DFT results

Q: What does MS1 give for Co3IrNi2 [P2/m] (remark: doubtful: it includes the strain energy of another functional's geometry)?
A: The formation energy is -0.03 eV per atom.

Task: estimate the MS-PBEl result for CsCl-type LaSb [Pm3̄m].
Answer: formation energy -1.05 eV per atom
Measurements on LaSb (Fm-3m) find a formation enthalpy of -261.1 kJ/mol (300 K, direct-reaction isoperibol calorimetry).

Q: What does MS-PBEl give for Sn₃Pt₂ [P6₃/mmc] (remark: doubtful: it includes the strain energy of another functional's geometry)?
A: The formation energy is -0.57 eV per atom.

Q: What does PBEsol+D3 give for LuCuMgAs2 [P3m1] (remark: doubtful: it includes the strain energy of another functional's geometry)?
A: The formation energy is -0.77 eV per atom.

Task: estimate the PET-OMat-S (machine-learned potential) result for WFeS₂Se₂ [C2/m] (remark: doubtful: it includes the strain energy of another functional's geometry).
Answer: formation energy -0.30 eV per atom

Task: estimate the DFT-HSE06 result for SrIr3In2 [P6/mmm] (remark: doubtful: it includes the strain energy of another functional's geometry).
Answer: formation energy -0.24 eV per atom

Task: estimate the DFT-r2SCAN result for K2Li2TiSe4 [C222].
Answer: formation energy -1.47 eV per atom

Q: What does DFT (LDA) give for Pb₃SnO₆ [R3] (remark: doubtful: it includes the strain energy of another functional's geometry)?
A: The formation energy is -1.46 eV per atom.